First-principles data

According to GGA-PBEsol, the (010) facet of calcium magnesium silicide (CaMgSi) (Pnma) (thickness t = 6.6 Å) has a VBM depth below vacuum of 3.73 eV.
According to GGA-PBE, ordered NaTa₀.₅Nb₀.₅O₃ (R3) has an electron effective mass of 3.08 m_0.
According to GGA-PBE, the neutral V_O defect (next to 1 Hf and 1 Zr) in ordered Hf₀.₂₅Zr₀.₇₅O₂ (I4̄2m) (periodic cell with 24 atoms) has a maximum host-atom displacement Δr_max of 0.249 Å.
At the AM05 level, the (110) facet of zinc-blende BP (thickness t = 11.2 Å) shows a calculated Eg (direct) of 1.026 eV. Experimentally, BP (F-43m) has a smallest direct gap of 4.25 eV (film, photo- and electroreflectance).
At the GGA-PBEsol level, niobium sulfide (NbS₂) (P4₂/mnm) shows a cell volume per atom of 19.7 Å^3/atom.
According to GGA-PBEsol, beta1-ZnNi has an electronic density of states near the Fermi level (within about 0.4 eV) of 0.360 states/eV per atom.
At the GGA-PBE level, the (11-20) surface of MgScAlO4 (R3m) (8.1 Å film) shows an electron affinity of 1.88 eV.
According to GGA-PBEsol, hafnium titanium nitride (Hf₂TiN₃) (Immm) has an electronic density of states near the Fermi level (within about 0.2 eV) of 0.369 states/eV per atom.
At the PW91 level, TiIrO4 (Cmmm) shows an electronic density of states near the Fermi level (within about 0.2 eV) of 0.381 states/eV per atom.
According to r²SCAN, a neutral Sb vacancy (site 2 of 2) in Sb4As3Br3 (P-1) (40-atom cell) has an electronic density of states near the Fermi level (within about 0.4 eV) of 0.163 states/eV per atom.
At the GGA-PBEsol level, the (001) surface of ZrTiO4 (P2/c) (12.7 Å film) shows a mean NN distance of 1.936 Å, a geometric slab thickness excluding atomic radii of 11.19 Å and a minimum distance between any two atoms of 1.807 Å.
According to HSE, the (110) facet of chalcopyrite InCuSe₂ (thickness t = 6.1 Å) has a calculated band gap of 1.47 eV. Experimentally, bulk InCuSe2 (I-42d) has a band gap of 1.04 eV (298 K).
According to r²SCAN, a sheet of ordered GaSe₀.₅S₀.₅ (remark: doubtful) has a VBM depth below vacuum of 6.25 eV.
At the GGA-PBE level, the neutral V_Mo defect in potassium aluminum molybdenum oxide (KAlMo₂O₈) (P3̄m1) (periodic cell with 36 atoms) shows a calculated largest energy gap near the Fermi level of 0.887 eV and a calculated E_gap (HOMO-LUMO) of 0.633 eV.
At the GGA-PBE level, As substituting for Ge (site 6 of 6) in SiGe (P1) (1 in 24) shows a substitution energy of 0.40 eV.
According to GGA-PBE, the neutral In_Al defect (next to 4 Sb) in ordered In₀.₆Al₀.₄As₀.₂Sb₀.₈ (Cm) (periodic cell with 30 atoms) has an avg. 1NN radial relaxation around the defect (+ outward, − inward) of 0.129 Å and a maximum host-atom displacement Δr_max of 0.133 Å.
At the r2SCAN0 level, the neutral Taᵢ defect in cubic TaKO₃ (periodic cell with 40 atoms) (remark: doubtful: the moment doesn't fit the electron count, so bands are partly filled on this k-mesh) shows a calculated largest energy gap near the Fermi level of 1.615 eV, a calculated E_gap (HOMO-LUMO) of 0.000 eV, a cell spin magnetic moment of 0.750 μ_B and a largest local magnetic moment (spin contribution) of 0.549 μ_B. When undoped TaKO3 (cubic perovskite, Pm-3m) is measured, the band gap is 3.65 eV (77 K, second of two analyses of same data, Faraday effect).
At the GGA-PBEsol level, B1 ScSe shows a formation energy from the elements of -1.68 eV/atom.
At the GGA-PBEsol level, a (001) film of Ti₂Zn intermetallic (thickness of about 11 Å, with substitution of the outermost Ti by Zr) shows an E_vac − EF of 4.28 eV.
According to AM05, the neutral V_K defect in cubic perovskite MgKF₃ (periodic cell with 40 atoms) (remark: doubtful) has a cell spin magnetic moment of 0.012 μ_B and a largest local magnetic moment (spin contribution) of 0.001 μ_B.
According to MS2, the (101̄0) facet of hexagonal close-packed Al (thickness t = 19.7 Å) has an E_vac − EF of 4.02 eV. As measured, Al (phase not stated) has a work function of 4.2 eV (mean of literature values).
According to DFT-LDA, the neutral V_Zn defect in ordered Cd₀.₅Zn₀.₅O (Pmm2) (biaxial ε∥ = +1%, (100) plane in the ordered lattice's basis, cell size 32 atoms) (remark: doubtful: the moment doesn't fit the electron count, so bands are partly filled on this k-mesh) has a cell spin magnetic moment of 1.724 μ_B and a largest local magnetic moment (spin contribution) of 0.238 μ_B.
According to HSE06@PBE, the (0001) facet of corundum-type Ga₂O₃ (thickness t = 4.5 Å) has a calculated Eg (direct) of 4.130 eV. As measured, bulk Ga2O3 (α (corundum), R-3c) has a smallest direct gap of 5.3 eV.
At the GGA-PBEsol level, the (0001) facet of alpha-quartz GeO₂ (thickness t = 15.2 Å) shows an electron affinity of 4.91 eV.
According to PBE+rVV10L+U, a sheet of VOBr has a net magnetic moment μ of 0.67 μB/atom.
According to r²SCAN, the neutral V_Sn defect (site 2 of 2) in ordered Sn₀.₂₅Ge₀.₇₅ (P3m1) (periodic cell with 32 atoms) has an avg. 1NN radial relaxation around the defect (+ outward, − inward) of -0.507 Å and a maximum host-atom displacement Δr_max of 0.575 Å.
According to PBE+D3(BJ), the neutral Ga_Al defect in ordered In₀.₂₅Ga₀.₅Al₀.₂₅As (Pm) (pure-element reservoirs, 32-atom supercell) (remark: doubtful: it includes the strain energy of another functional's geometry) has a defect formation enthalpy ΔHf of 0.22 eV.
At the GGA-PBEsol level, a sheet of NbInP₂Br₂ (remark: doubtful) shows a VBM depth below vacuum of 5.99 eV.
According to GGA-PBEsol, the (100) surface of Cu2Sb-type MnAlGe (P4/nmm) (9.6 Å film) has a mean NN distance of 2.472 Å, a geometric slab thickness excluding atomic radii of 7.991 Å and a minimum distance between any two atoms of 2.429 Å.
At the PET-OMat-S (machine-learned potential) level, Co₂Os intermetallic (C2/c) shows an incompressibility of 245 GPa.
According to GGA-PBEsol, the (100) surface of Hf4N3 (I4/mmm) (11.2 Å film) has a mean NN distance of 2.191 Å, a geometric slab thickness excluding atomic radii of 9.175 Å and a minimum distance between any two atoms of 2.145 Å.
At the GGA-PBEsol level, hafnium tin oxide (HfSnO₄) (Cmmm) shows a unit-cell edge length a of 6.775 Å, a cell parameter along the b axis of 6.827 Å, a unit-cell edge length c of 3.198 Å, a ρ of 8.109 g/cc, a mean NN distance of 2.074 Å and a mean separation ⟨d⟩ between tin and its 6 closest neighbors of 2.080 Å.